First-principles data

As4Ga4HgSe in R3m (temperature: 300) was studied in hybrid DFT (HSE06), where its phonon thermal conductivity along c at 300 K from Boltzmann transport calculations with the HSE06 hybrid functional equals 2.31 W/mK.
Within Boltzmann equation in r²SCAN, with Mg's mass set to 182.4, MgO3V in Cmcm (temperature: 300, mass of: Mg, mass: 182.4) is found to have an average frequency-normalised phonon broadening at 300 K from Boltzmann transport in r2SCAN with a modified mass for one element of 2.17 %, a wave-like tunneling fraction of the lattice thermal conductivity at 300 K from the Boltzmann transport equation in r2SCAN with the mass of one element altered of 2.54 %, a Γ_4ph/Γ_total of heat-carrying phonons at 300 K (r2SCAN, BTE, mass of one element changed) of 10.8 % and a mean free path above which phonons carry half of the heat at 300 K (Boltzmann transport equation, r²SCAN, altered mass for one element) of 51.9 nm.
Within DFT (r2SCAN), ordered inverse spinel dizinc titanate is found to have an elastic shear modulus of 66 GPa and a tensile modulus of 175 GPa.
Within DFT (r2SCAN), DyNaO2 in I41/amd (temperature: 300) is found to have a c-axis lattice thermal conductivity at 300 K from the Boltzmann transport equation with r2SCAN of 5.79 W/mK.
O4Sn2Ti in P42/mbc was studied in DFT (PBEsol), where its low-frequency dielectric constant equals 75.
The (170) surface of B3CoMn in Cmcm was studied in DFT (r2SCAN), where its surface energy equals 2.1 J/m^2.
CuInSe4Si in I-4 was studied in hybrid DFT (HSE06), where its computed energy band gap equals 2.2 eV.
AlCrO4Zn in Imma was studied in r²SCAN+U, where its density equals 5.01 g/cc and its ΔE vs. competing phases equals 2 meV/atom.
BaS3Ta in P63/mmc was studied in DFT (r2SCAN), where its incompressibility equals 54 GPa.
In3SbTe3 in I4132 was studied in r²SCAN+rVV10, with independent particles, where its k_film(193 nm) equals 1.75 and its n (film, λ = 193 nm) equals 1.38.
The (102) surface of HgSY3 in Pnma was studied in DFT (r2SCAN), where its surface energy equals 1.1 J/m^2.
Within r²SCAN+rVV10, from the Fermi surface, As2NaSn2 in R-3m is found to have a mean free-carrier plasma frequency ωpl of 2.74 eV.
FeO6SbY in C2 was studied in DFT (r2SCAN), where its total magnetic moment per atom equals 0.0 μB per atom.
The (061) surface of Cu4LaO8Sr2 in Cmmm was studied in DFT (r2SCAN), where its work function φ equals 5.0 eV.
Measurements on LuMnO3 (P63cm) find a volume of 11.96 Å³/atom (293 K, diffraction). LuMnO3 in Pnma was studied in r²SCAN+U, where its average volume per atom equals 11 A^3/atom.
In2Mn2O7 in Fd-3m was studied in r²SCAN+U, where its E_form equals -1.9 eV per atom.
Within DFT (r2SCAN), the (331) surface of AlGa3P4 in P-43m (remark: may be polar) is found to have a surface energy of 1.2 J/m^2.
Within at 0 K, r²SCAN, BaGaNdO4 in I4mm is found to have a maximum rij^S of 6.39 pm/V, a maximum clamped n³r/ε (ε along the applied field) of 2.07 pm/V and a constant-strain EO figure of merit n³r in the most favorable direction of 62.7 pm/V.
F8Sb2Zn in C2/m (element: F, site: F2) was studied in BSE on r²SCAN, where its E_CBM − E_peak for the first F K-edge XANES peak (BSE) equals 1.9 eV and its F K-edge linear dichroism equals 3.99 Mb.
BaO2Sr in R-3m was studied in an optimally tuned hybrid (PBE-based), where its optimally tuned short-range exact-exchange fraction equals 24.8 % and its Wannier function spread (tuning orbital) equals 1.53 Å².
Within DFT (r2SCAN), Ge7Si25 in P1 is found to have an incompressibility of 92 GPa.
PdTlTm4 in F-43m was studied in r²SCAN, with independent particles, where its k_film(365 nm) equals 2.29 and its n (film, λ = 365 nm) equals 1.80.
AlB2-type niobium diboride was studied in G0W0 from r²SCAN, where its excited-electron lifetime at 2 eV from one-shot GW equals 7.1 fs, its λ_IMFP of electrons at an energy of 2 eV (G0W0) equals 5.2 nm, its λ_IMFP of electrons at an energy of 5 eV (G0W0) equals 1.5 nm, its G0W0 hole lifetime at 2 eV equals 11.5 fs and its inelastic scattering length of holes at 2 eV in the G0W0 approximation equals 9.4 nm.
Within r²SCAN+U, O7Sm2V2 in Fd-3m (remark: 4f moments left out) is found to have a maximum local moment m_max of 0.86 Bohr magnetons, a saturation magnetic polarisation Js of 0.18 T and an E(lowest non-FM order) − E(FM) of 6 meV per magnetic atom.